Calculated properties

rhombohedral magnesium cyanamide in R-3m
functional: hybrid DFT (HSE06)
theoretical band gap: 5.05 eV

wurtzite aluminum nitride in P6₃mc
functional: GW (G0W0 from r2SCAN)
theoretical band gap: 6.41 eV
experimental value: band gap = 6.0 eV (direct)

hexagonal CaTaB₄ in P6/mmm
functional: DFT (r2SCAN)
theoretical band gap: 0.00 eV

chalcopyrite-type zinc silicon phosphide
functional: r2SCANh
theoretical band gap: 2.04 eV
experimental value: band gap = 2.07 eV (chalcopyrite)

Hf2NbTe2 in I4/mmm
functional: optB86b-vdW
theoretical band gap: 0.00 eV

rhombohedral NaInNb(PO₄)₃ in R3c
functional: an optimally tuned hybrid with spin-orbit coupling
theoretical band gap: 5.72 eV

foordite (tin niobate)
functional: HSE06 with spin-orbit coupling
theoretical band gap: 2.52 eV
experimental value: optical gap = 2.33 eV (roughly, with about 2.45 eV in most powders from a flux, at an unstated temperature, by diffuse reflectance)

monoclinic Sr₂(CN₂)Cl₂ in C2/m
functional: DFT (r2SCAN)
theoretical band gap: 4.76 eV

monoclinic CuCd₂AlS₄ in Cm
functional: hybrid DFT (HSE06)
theoretical band gap: 1.67 eV

monoclinic Sr₃CuMnO₆ in C2/c
functional: r2SCAN+U
theoretical band gap: 2.04 eV

tetragonal Zn₃BeTe₄ in I-42m
functional: DD-r2SCANH with spin-orbit coupling
theoretical band gap: 2.71 eV

hexagonal Zr₂N₂Se in P6₃/mmc
functional: G0W0 with spin-orbit coupling
theoretical band gap: 1.17 eV

NdPd3Se4 in Pm-3n
functional: DFT (r2SCAN)
remark: 4f levels left out
theoretical band gap: 0.00 eV

Zn3SeS2 in P3m1
functional: hybrid DFT (HSE06)
theoretical band gap: 2.62 eV

tetragonal Ag₂HgGeSe₄ in I-42m
functional: hybrid DFT (HSE06)
theoretical band gap: 0.51 eV

monoclinic Mn₂CrI₄Br₂ in C2/m
functional: DFT (r2SCAN)
theoretical band gap: 0.73 eV

rhombohedral MgMnF₆ in R-3
functional: hybrid DFT (HSE06)
theoretical band gap: 5.26 eV

Ba4SrO5 in R-3m
functional: hybrid DFT (HSE06)
theoretical band gap: 3.46 eV

trigonal AlSiCN in P3m1
functional: hybrid DFT (HSE06)
theoretical band gap: 4.43 eV

orthorhombic Nd₂MgO₄ in Pnma
functional: hybrid DFT (HSE06)
remark: 4f levels left out
theoretical band gap: 4.35 eV

monoclinic Rb₂BaO₂ in P2₁/c
functional: hybrid DFT (HSE06)
theoretical band gap: 2.78 eV

orthorhombic vanadium antimonate in Pnna
functional: DD-r2SCANH with spin-orbit coupling
theoretical band gap: 2.51 eV

orthorhombic CdZn₂S₃ in Cmc2₁
functional: hybrid DFT (HSE06)
theoretical band gap: 2.86 eV

hexagonal BiInO₂ in P6₃/mmc
functional: DFT (r2SCAN)
theoretical band gap: 0.00 eV

triclinic potassium metaarsenate in P-1
functional: an optimally tuned hybrid with spin-orbit coupling
theoretical band gap: 7.31 eV

CdSnGeAsP in P1
functional: hybrid DFT (HSE06)
theoretical band gap: 0.56 eV

orthorhombic lithium chromium titanate in Imma
functional: r2SCAN+U
theoretical band gap: 2.26 eV

orthorhombic RbCuO₂ in Cmcm
functional: DD-r2SCANH with spin-orbit coupling
theoretical band gap: 4.34 eV

Zn3GaAlO6 in R3m
functional: hybrid DFT (HSE06)
theoretical band gap: 3.08 eV

triclinic Sm₃AuO₆ in P-1
functional: DFT (r2SCAN)
remark: 4f levels left out
theoretical band gap: 2.21 eV

rhombohedral SrPb₃S₄ in R-3m
functional: DD-RSH-CAM with spin-orbit coupling
theoretical band gap: 1.07 eV

rhombohedral rubidium hexahydroxostannate in R-3
functional: hybrid DFT (HSE06)
theoretical band gap: 5.70 eV